Simulation summary

According to MACE-MPA-0 (machine-learned potential), WP2 in C2/m, no. 12 has a V/N of 14.9 Å³ per atom. In the lab, it shows a volume of 14.60 Å³/atom (diffraction).
According to PBE+D3(BJ), a sheet of Ga4TeSe3 in Cm (1 layer) has an enthalpy of formation of -0.43 eV atom⁻¹.
According to DFT-PBE, the (110) surface of Nb in Im-3m (7.0 Å film) has a mean density of states in a window of roughly ±0.2 eV centred on E_F of 1.339 states/eV per atom.
At the PBE+D3(BJ) level, a freestanding sheet of ZrSSe in P-3m1, no. 164 (4L) shows an E_vac − E_VBM of 5.74 eV.
According to GFN1-xTB (tight binding), P_S (site 1 of 3) in ordered MoS0.75Se1.25 in P3m1, no. 156 (substitution level 1/9) (remark: doubtful: it relaxed to a cell whose proportions differ from the given one's by over 8%) has a calculated energy separation between the highest filled and lowest empty states of 0.000 eV.
At the MACE-MPA-0+D3(BJ) (machine-learned potential) level, V_Si^× (site 2 of 2) in ordered Ge0.25Si0.75O2 in C2/m, no. 12 (36-atom cell, μ_i = μ_i(pure element)) shows a defect formation energy of 13.93 eV.
At the DFT-PBEsol level, L10 PtPd shows a ρ_0 × λ (∥ c) of 4.242 10⁻¹⁶ Ω m².
At the DFT (r2SCAN) level, V_Cd^× (site 1 of 2) in ordered Ba0.5Sr0.5Cd2P2 in C2/m, no. 12 (30-atom supercell) shows an average outward displacement of the defect's nearest neighbors of 0.084 Å and a maximum host-atom displacement Δr_max of 0.249 Å.
At the PET-OMat-S (machine-learned potential) level, GaAl5As4Sb2 in Cm, no. 8 shows a V/N of 25.6 Å³ per atom.
According to DFT-PBEsol, MoHfLi2O6 in R3, no. 146 has a calculated widest DOS gap near the Fermi level E_F of 2.518 eV and a calculated energy separation between the highest filled and lowest empty states of 2.518 eV.
According to DFT-PBE, GeSiCSn in P3m1, no. 156 has a mean density of states in a window of roughly ±0.2 eV centred on E_F of 0.063 states/eV per atom.
According to DFT-PBE, V_As^× (site 2 of 2) in MoNbAs2 in P-3m1, no. 164 (32-atom supercell) has a mean density of states in a window of roughly ±0.4 eV centred on E_F of 0.565 states/eV per atom.